Simulation summary

BiLiCl6 [R-3, no. 148] by DFT-PBEsol -> computed electronic band gap 0.77 eV
Ga3InP4 [P3m1, no. 156] by PBEsol+D3(BJ) -> computed electronic band gap 0.61 eV
cubic CdTe by PBE0 -> computed electronic band gap 2.07 eV [observed: band gap 1.45 eV (bulk)]
AuFeV2O7 [C2], +1% biaxial strain in the (001) plane by DFT-PBE -> computed electronic band gap 0.54 eV
NbTaK2O6 [P4/mmm, no. 123] by DFT-r2SCAN -> computed electronic band gap 2.00 eV [observed: KTa0.5Nb0.5O3 (alloy): band gap 3.6 eV]
AlGa2In2N5 [Imm2, no. 44], under biaxial strain of +2% in the (001) plane by HSE06@PBE -> computed electronic band gap 1.96 eV
AlLiH4 [P-43m, no. 215], under biaxial strain of +0.75% in the (110) plane by HSE06@PBE -> computed electronic band gap 4.92 eV
AlIn3P3As [Amm2, no. 38], at a pressure of 2 GPa by DFT-r2SCAN -> computed electronic band gap 0.00 eV
LaNbO4 [P-4m2] by GW (G0W0@PBE) -> computed electronic band gap 2.28 eV [observed: LaNbO4 (monoclinic fergusonite, C2/c): band gap 4.35 eV (powder, UV-vis diffuse reflectance)]
Mg2TiGeO6 [R3] by DFT (LDA) -> computed electronic band gap 3.28 eV
Al2AsSb [P-4m2, no. 115], +3% (001) biaxial strain, out-of-plane dimension fixed by PW91+SOC -> computed electronic band gap 0.50 eV
Cd4S2SeTe [P3m1, no. 156] by DFT-HSE06 -> computed electronic band gap 0.77 eV
SnMo2HfS8 [C2/m, no. 12] by DFT-PBE -> computed electronic band gap 0.00 eV
Nb3Ti3C4 [P3m1, no. 156], lattice fixed to that of Ti3V3C4 by DFT-r2SCAN -> computed electronic band gap 0.00 eV
ScInSTe2, 2D sheet, -1% equibiaxial in-plane strain by DFT-HSE06 -> computed electronic band gap 0.73 eV
Bi2Ga2Cd [Cmmm, no. 65] by r²SCAN+D3(BJ) -> computed electronic band gap 0.00 eV
Sn3Si4Ge7 [R3m, no. 160], ordered, space group R3m, 29% unlike pairs by DFT-PBEsol -> computed electronic band gap 0.00 eV
SnZrPb2O6 [R3m, no. 160] by HSE06@PBE -> computed electronic band gap 4.37 eV
ScInN2 [P4/mmm] by GW (G0W0@LDA) -> computed electronic band gap 1.04 eV
Al2YLaO6 [P4/mmm, no. 123], shear strain of +1.5% between the [110] and [001] directions by DFT-PBEsol -> computed electronic band gap 3.02 eV
LuS [P63mc] by DFT-PBEsol -> computed electronic band gap 0.00 eV
TiPbCSn [P3m1, no. 156], at a pressure of 2 GPa by DFT-PBEsol -> computed electronic band gap 0.00 eV
Pb2SSe, sheet, +1% uniaxial strain along a shortest lattice vector by HSEsol -> computed electronic band gap 1.64 eV
Pb4SSe3 [P4/mmm] by DFT-PBE -> computed electronic band gap 0.17 eV